Lu-Fe-In-Ga compound Lu8Fe2InGa5 (I4/mmm) / PBEsol / V/N: 19.8 Å3/atom
Mn-Ir-Bi compound MnIrBi3 (Cmmm) / MACE-MPA-0 (machine-learned potential) (remark: doubtful: it relaxed to a cell whose proportions differ from the given one's by over 8%) / V/N: 26.2 Å3/atom
Pb2HgSeTe2 (Imm2) / vdW-DF-cx / V/N: 30.4 Å3/atom
β-PbO (Pbcm), +2% uniaxial strain along [010] / r2SCAN+rVV10 / V/N: 19.5 Å3/atom [experiment: unstrained PbO (Pbcm): volume 19.08 Å³/atom (diffraction)]
niobium monosulfide (NbS) (I4_1md) / LDA / V/N: 14.9 Å3/atom [experiment: NbS (P-6m2): volume 15.55 Å³/atom (diffraction)]
Pt-Ni-Au-Al compound Pt2NiAuAl6 (P3m1) / r²SCAN / V/N: 15.7 Å3/atom
1T-palladium disulfide / LDA / V/N: 15.9 Å3/atom [experiment: PdS2 (Pbca): volume 18.99 Å³/atom (diffraction)]
yttrium oxyfluoride (YOF) (P6_3/mmc) / r²SCAN / V/N: 13.7 Å3/atom [experiment: YOF (R-3m): volume 13.10 Å³/atom (diffraction)]